Simulation summary

## Li8SnWO8 in P-1, #2
PBEsol0 results
theoretical bandgap energy: 4.1 eV

## NiSi, (010) slab, ca. 8 Å thick, outermost nickel exchanged for palladium
DFT (PBEsol) results
theoretical bandgap energy: 0.0 eV

## HfNi2Si2 in I4/mmm, (100) surface, 3.8 Å film
DFT (PBE) results
theoretical bandgap energy: 0.0 eV

## MgGeO3 in C2/m, #12, (001) surface plane, d_slab = 5.7 Å
r2SCAN meta-GGA results
theoretical bandgap energy: 2.3 eV
lab value: bulk MgGeO3 (Pbca): optical gap 5.68 eV (polycrystal, 295 K, diffuse reflectance)

## BaSrZr2O6 in Pmn21
r2SCAN meta-GGA results
theoretical bandgap energy: 4.1 eV

## InAl6 in C2/m, #12, (100) surface plane, d_slab = 14.2 Å
PBE+D2 results
theoretical bandgap energy: 0.0 eV

## ordered Al0.75Ga0.25P0.75As0.25 in Cm, #8
HSE06@PBE results
theoretical bandgap energy: 2.2 eV

## Sn2Ge2SSe3 in Pm
HSE06@PBE results
theoretical bandgap energy: 1.0 eV

## monteponite (CdO), (110) surface plane, d_slab = 8.3 Å
DFT (PBEsol) results
theoretical bandgap energy: 0.0 eV
lab value: bulk CdO (Fm-3m): band gap 0.84 eV (100 K, thermoreflectance)

## ordered Hf0.25Ti0.25Zr0.5SiO4 in C2, #5
DFT (PBE) results
theoretical bandgap energy: 2.4 eV

## w-BN in P63mc, (10-10) surface, 4.4 Å film
HSEsol results
theoretical bandgap energy: 5.6 eV
lab value: bulk BN (phase not stated): band gap 6.4 eV (300 K, indirect)

## Si2GeO6 in C2, #5
PBE0@PBE results
theoretical bandgap energy: 7.3 eV

## KAg2AsO4 in I-42m, #121, (100) surface plane, d_slab = 8.8 Å
r2SCAN meta-GGA results
theoretical bandgap energy: 1.1 eV

## ordered Zn0.25Cd0.75Se in I-42m, #121, 2D form, 2-layer slab
PBE+D3(BJ) results
theoretical bandgap energy: 1.4 eV

## LaYAl2O6 in R32, #155
r2SCAN meta-GGA results
theoretical bandgap energy: 5.2 eV

## SnSi2CGe2 in I-4m2, #119
DFT (PBE) results
theoretical bandgap energy: 0.0 eV

## cubic CsPbCl3 in Pm-3m, #221
GW (G0W0@PBE) results
theoretical bandgap energy: 3.4 eV

## As4S2OSe3, sheet
HSE06@PBE results
theoretical bandgap energy: 1.6 eV

## SnWS4, 2D form
DFT (PBEsol) results
theoretical bandgap energy: 0.0 eV

## Al3InAsSb3 in R3m
HSE06 hybrid DFT results
theoretical bandgap energy: 1.1 eV

## ordered InAs0.5Sb0.5 in P3m1, #156, (11-20) surface plane, d_slab = 9.1 Å
r2SCAN meta-GGA results
theoretical bandgap energy: 1.1 eV
lab value: InAs0.5Sb0.5 (alloy, zinc blende, F-43m): band gap 0.11 eV (film, 5 K, magneto-infrared transmission)

## ZnSiO3 in C2/m, #12
DFT (PBEsol) results
theoretical bandgap energy: 2.5 eV

## PdTe2 in P-3m1, #164, (10-10) surface plane, d_slab = 17.7 Å
r2SCAN meta-GGA results
theoretical bandgap energy: 0.0 eV
lab value: bulk PdTe2 (C6, P-3m1): band gap 0 eV (a metal, no gap)

## ordered RuGe0.5Si0.5 in P21, #4, (100) surface plane, d_slab = 9.5 Å
HSE06 hybrid DFT results
theoretical bandgap energy: 0.0 eV
lab value: bulk RuGe0.5Si0.5 (alloy, P213): band gap 0.2 eV (electrical transport)

## β-Lu2Si2O7
HSE06@PBE results
theoretical bandgap energy: 6.7 eV
lab value: optical gap 7.15 eV (10 K, exciton peak in synchrotron VUV luminescence excitation)

## cubic perovskite CsHgF3
HSE06@PBE results
theoretical bandgap energy: 2.5 eV

## 1T-SnSe2, 2D form, 5-layer slab
PBE0@PBE results
theoretical bandgap energy: 1.8 eV
lab value: SnSe2 (P-3m1): band gap 1.03 eV (n-type)

## NaNCO in R3m, #160, (11-20) surface plane, d_slab = 3.5 Å
DFT (PBEsol) results
theoretical bandgap energy: 5.0 eV

## Al5P2As3 in I-4m2
HSE06 hybrid DFT results
theoretical bandgap energy: 2.1 eV

## ordered W0.5Mo0.5Te2 in Cm, #8, 2D form, 2-layer slab
DFT-LDA results
theoretical bandgap energy: 1.0 eV

## HfSn3Se8, 2D form
r2SCAN meta-GGA results
theoretical bandgap energy: 0.6 eV

## ordered SnS1.5Te0.25Se0.25 in Pm, #6
r2SCAN meta-GGA results
theoretical bandgap energy: 0.2 eV